| Crystal | Symmetry | Case | Functional | Remark | Computed band gap [eV] | experiment |
|---|---|---|---|---|---|---|
| ordered Mg0.5Cd0.5Se0.75Te0.25 | P3m1 | - | HSE06@PBE | - | 1.75 | - |
| AlAs2B | I2_12_12_1 | uniaxially strained by -1% along [001] | PBEsol+D3(BJ) | - | 0.73 | - |
| rhombohedral AlLaO3 | - | biaxial ε∥ = +2%, (11-20) plane | HSE06@PBE | - | 5.18 | unstrained AlLaO3 (rhombohedral perovskite, R-3c): band gap = 5.5 eV (single crystal, 300 K, VUV optical absorption) |
| AlMn3 | I4/mmm | in the unit cell of Mn3Ga | r2SCAN | - | 0.00 | - |
| V2NbN3 | P-6m2 | - | LAK | - | 0.00 | - |
| h-BN | P6_3/mmc | - | r²SCAN+rVV10 | - | 4.11 | band gap = 5.8 eV (hexagonal, direct) |
| ordered Mg0.625Hg0.375S0.5Se0.5 | R3m | - | PBE | doubtful: the gap is so narrow that the bands may be crossed or inverted | 0.04 | - |
| Mo2Se8VW | P-6m2 | biaxial ε∥ = +1.5%, (0001) plane | PBE+D3(BJ) | - | 0.00 | - |
| BrPSbTl | R3m | biaxial ε∥ = +0.8%, (0001) plane | PBEsol | - | 0.00 | - |
| KNaLi2Se2 | P4mm | - | SCAN | - | 2.75 | - |
| In2AlN3 | P3m1 | - | HSE06 | - | 1.38 | - |
| SrAl4O7 | C2/c | - | HSE06@PBE | - | 5.59 | SrAl4O7 (C2/c): optical gap = 5.11 eV (powder, doped with 15% Dy3+, combustion synthesis, UV absorption) |